DFT results

antifluorite beryllium carbide | optB86b-vdW | second-order elastic constant C33: 575 GPa | second-order elastic constant C44: 207 GPa | second-order elastic constant C66: 207 GPa
AlTi4N3 (space group P63/mmc) | OFR2 | second-order elastic constant C33: 392 GPa | second-order elastic constant C44: 169 GPa | second-order elastic constant C66: 162 GPa
beta-silicon carbide | rVV10 | second-order elastic constant C33: 382 GPa | second-order elastic constant C44: 240 GPa | second-order elastic constant C66: 240 GPa; vs experimental value: C44 236 GPa
α-PbAlO(BO3) | GGA-PBE | second-order elastic constant C33: 126 GPa | second-order elastic constant C44: 75.7 GPa | second-order elastic constant C66: 51.9 GPa
2H-molybdenum diselenide | revPBE+D3 | second-order elastic constant C33: 100 GPa | second-order elastic constant C44: 33.6 GPa | second-order elastic constant C66: 78.1 GPa; vs experimental value: C33 54.9 GPa (femtosecond pump-probe), C44 17.75 GPa (Raman spectroscopy), C66 71 GPa (single crystal, micro-Brillouin light scattering)
B1 potassium chloride | r²SCAN+rVV10 | second-order elastic constant C33: 52.4 GPa | second-order elastic constant C44: 6.2 GPa | second-order elastic constant C66: 6.2 GPa; vs experimental value: C44 6.3 GPa (300 K)
C2 Ca1 K2 O6 (space group R-3m) | LDA | second-order elastic constant C33: 62.8 GPa | second-order elastic constant C44: 13.3 GPa | second-order elastic constant C66: 47.1 GPa
Ti2GeC MAX phase (space group P6_3/mmc) | r²SCANh | second-order elastic constant C33: 314 GPa | second-order elastic constant C44: 133 GPa | second-order elastic constant C66: 113 GPa
alpha-Mg3Bi2 (space group P-3m1) | HSE06 | second-order elastic constant C33: 75.3 GPa | second-order elastic constant C44: 13.0 GPa | second-order elastic constant C66: 16.4 GPa
Mg2Si (space group Fm-3m) | revPBE | second-order elastic constant C33: 113 GPa | second-order elastic constant C44: 43.3 GPa | second-order elastic constant C66: 43.3 GPa; vs experimental value: C44 46.4 GPa (300 K)
scheelite-type calcium molybdate | MS2 | second-order elastic constant C33: 126 GPa | second-order elastic constant C44: 34.9 GPa | second-order elastic constant C66: 43.6 GPa; vs experimental value: C33 126 GPa (single crystal, 293 K), C44 36.9 GPa (single crystal, 293 K), C66 45 GPa (tetragonal 4/m, single crystal)
palmierite-type strontium phosphate | MS2 | second-order elastic constant C33: 198 GPa | second-order elastic constant C44: 46.7 GPa | second-order elastic constant C66: 46.5 GPa
mullite-type Bi2Ga4O9 | AM05 | second-order elastic constant C33: 199 GPa | second-order elastic constant C44: 61.5 GPa | second-order elastic constant C66: 69.9 GPa
hexagonal zinc sulfide | vdW-DF3-opt2 | second-order elastic constant C33: 142 GPa | second-order elastic constant C44: 27.1 GPa | second-order elastic constant C66: 31.8 GPa; vs experimental value: C33 140 GPa (single crystal, ultrasonic), C44 28 GPa (single crystal, ultrasonic), C66 32.4 GPa
pyrochlore ytterbium titanate | revPBE+D3 | second-order elastic constant C33: 319 GPa | second-order elastic constant C44: 91.4 GPa | second-order elastic constant C66: 91.4 GPa
cadmium orthosilicate (space group Fddd) | vdW-DF-cx | second-order elastic constant C33: 273 GPa | second-order elastic constant C44: 21.0 GPa | second-order elastic constant C66: 39.4 GPa
BN (space group F-43m) | B3LYP | second-order elastic constant C33: 826 GPa | second-order elastic constant C44: 462 GPa | second-order elastic constant C66: 462 GPa; vs experimental value: C44 480 GPa (cubic)
terbium phosphate (space group I4_1/amd) | HSEsol | second-order elastic constant C33: 397 GPa | second-order elastic constant C44: 76.4 GPa | second-order elastic constant C66: 16.6 GPa
erbium orthovanadate (space group I4_1/amd) | optB86b-vdW | second-order elastic constant C33: 317 GPa | second-order elastic constant C44: 47.6 GPa | second-order elastic constant C66: 19.2 GPa; vs experimental value: C33 313 GPa (Brillouin scattering), C44 50.1 GPa (Brillouin scattering), C66 17.7 GPa (Brillouin scattering)
magnesite (magnesium carbonate) (space group R-3c) | rVV10 | second-order elastic constant C33: 152 GPa | second-order elastic constant C44: 55.0 GPa | second-order elastic constant C66: 90.1 GPa; vs experimental value: C33 156 GPa (magnesite), C44 54.8 GPa (ultrasonic), C66 93 GPa (Brillouin scattering)
wurtzite InN (space group P63mc) | LAK | second-order elastic constant C33: 222 GPa | second-order elastic constant C44: 55.1 GPa | second-order elastic constant C66: 66.0 GPa; vs experimental value: InN (P63mc): C33 265 GPa (film, grazing-incidence inelastic x-ray scattering), C44 55 GPa (film, grazing-incidence inelastic x-ray scattering), C66 58 GPa (film, grazing-incidence inelastic x-ray scattering)
chalcopyrite copper indium diselenide (space group I-42d) | HSEsol | second-order elastic constant C33: 85.9 GPa | second-order elastic constant C44: 35.2 GPa | second-order elastic constant C66: 34.6 GPa
monoclinic cesium dihydrogen phosphate (space group P2_1/m) | vdW-DF2 | second-order elastic constant C33: 37.8 GPa | second-order elastic constant C44: 9.5 GPa | second-order elastic constant C66: 9.1 GPa
L12 Cu3Au (space group Pm-3m) | revPBE+D3 | second-order elastic constant C33: 227 GPa | second-order elastic constant C44: 95.8 GPa | second-order elastic constant C66: 95.8 GPa; vs experimental value: C44 66.3 GPa (single crystal)
B20 cobalt monosilicide | rVV10 | second-order elastic constant C33: 359 GPa | second-order elastic constant C44: 116 GPa | second-order elastic constant C66: 116 GPa; vs experimental value: C44 115.9 GPa (single crystal, 300 K)
cubic barium fluoride | SCAN | second-order elastic constant C33: 94.4 GPa | second-order elastic constant C44: 25.6 GPa | second-order elastic constant C66: 25.6 GPa; vs experimental value: C44 24.9 GPa (fluorite, single crystal)
lead germanate (space group P3) | HSE06+D3 | second-order elastic constant C33: 94.8 GPa | second-order elastic constant C44: 22.2 GPa | second-order elastic constant C66: 22.7 GPa; vs experimental value: C33 93 GPa (298 K, ultrasonic pulse superposition), C44 22.4 GPa (298 K, ultrasonic pulse superposition), C66 21.1 GPa (298 K, ultrasonic)
Y-Cu compound YCu2 (space group Imma) | rVV10 | second-order elastic constant C33: 121 GPa | second-order elastic constant C44: 18.0 GPa | second-order elastic constant C66: 18.0 GPa
R-phase bismuth ferrite | r²SCANh | second-order elastic constant C33: 155 GPa | second-order elastic constant C44: 32.9 GPa | second-order elastic constant C66: 55.7 GPa; vs experimental value: C44 40 GPa (by acoustic pump-probe spectroscopy, on a single crystal)
wurtzite ZnO (space group P63mc) | r²SCAN+D3 | second-order elastic constant C33: 222 GPa | second-order elastic constant C44: 37.1 GPa | second-order elastic constant C66: 39.4 GPa; vs experimental value: C33 209.5 GPa (300 K), C44 42.47 GPa (hexagonal, single crystal, 298 K), C66 44.3 GPa (hexagonal, class 6mm)
W (space group Im-3m) | revPBE+D3 | second-order elastic constant C33: 561 GPa | second-order elastic constant C44: 164 GPa | second-order elastic constant C66: 164 GPa; vs experimental value: C44 160.6 GPa (single crystal, 300 K)
YAB (YAl3(BO3)4) (space group R32) | r²SCAN+D3 | second-order elastic constant C33: 280 GPa | second-order elastic constant C44: 76.6 GPa | second-order elastic constant C66: 104 GPa; vs experimental value: C33 270.9 GPa (295 K, ultrasonic pulse-echo), C44 74.9 GPa (295 K, ultrasonic pulse-echo)